GFN1-xTB (tight binding) predicts that CuAg3I4 in P-43m (+0.8% biaxial strain in the (110) plane) has a harmonic mean of the directional hole effective masses of 0.728 m_0, an E(ε) − E(0) of 0.720 meV atom⁻¹ and a ⟨σ_∥⟩ (tension positive) of 0.429 GPa.

LAK gives BaBF4I in F-43m (on the lattice of SrBF4I) a computed E_g (direct) of 5.664 eV.

PW91 gives Pb2CdMgO4 in Pm (remark: doubtful) a harmonic mean of the directional hole effective masses of 2.786 m_0.

DFT-PBEsol predicts that InAl5P6 in P31m has a static dielectric constant ε_0 of 11.

DFT (LDA) gives WTa2C3 in C2/m (at 15 GPa) a DOS near E_F (about ±0.4 eV) of 0.347 states/eV per atom.

DFT-PBEsol gives Al5InN6 in R3 (on the lattice of GaAl5N6) a computed bandgap of 3.2 eV.

DFT (LDA) predicts that TiHfSr2O6 in P4/mmm has an average volume per atom of 12 Å³ per atom.

DFT (LDA) predicts that Sn2Si3Ge5 in Imm2 has a bulk modulus of 72 GPa.

DFT-PBE predicts that NiAs2O6 in P-31m (+2% biaxial strain in the (0001) plane) has a lattice parameter along the a axis of 4.952 Å, a lattice parameter c of 4.428 Å, a mass density of 5.378 g/cm³, an average nearest-neighbor distance of 1.914 Å, a d_min(O–first shell) of 1.884 Å and a distance from oxygen to the furthest atom in its first coordination sphere of 1.884 Å. Experiment gives unstrained NiAs2O6 (P-31m) a = 4.758, c = 4.435 Å (neutron powder diffraction).

DFT (LDA) gives TiSi3O8 in R-3m (-1.5% biaxial strain in the (11-20) plane) a harmonic mean of the directional hole effective masses of 1.450 m_0.

PBE+D3(BJ) gives Ca2NF (calcium nitride fluoride) in P-3m1 (remark: doubtful) a harmonic mean of the directional hole effective masses of 1.284 m_0.

GFN1-xTB (tight binding) predicts that GeSi3C6 in Cm (remark: doubtful: it relaxed to a cell whose proportions differ from the given one's by over 8%) has an average volume per atom of 11 Å³ per atom.

DFT-PBEsol predicts that B2 AgMg has a mass density of 6.207 g/cm³, an average nearest-neighbor distance of 2.843 Å, a lattice parameter along the a axis of 3.282 Å and an average nearest-neighbor distance at the 8-coordinate Ag site of 2.843 Å. In experiments on it, the density is 6.033 g/cm³ (beta', single crystal, 300 K) and a = 3.32 Å (B2).

DFT (r2SCAN) predicts that a 2D sheet of Ge2MoCrTe6 has a largest local magnetic moment (spin contribution) of 3.086 μB.

DFT (LDA) gives a 2D sheet of NbSe2 (niobium diselenide) (-0.5% biaxial strain in its plane) a DOS near E_F (about ±0.2 eV) of 0.926 states/eV per atom, an E(ε) − E(0) of 0.665 meV atom⁻¹ and an average in-plane stress σ_2D (+ tensile, − compressive) of -0.665 N/m.

MACE-MPA-0 (machine-learned potential) predicts that AlB7N8 in Imm2 (remark: doubtful: it includes the strain energy of another functional's geometry) has a heat of formation of -1.1 eV/atom.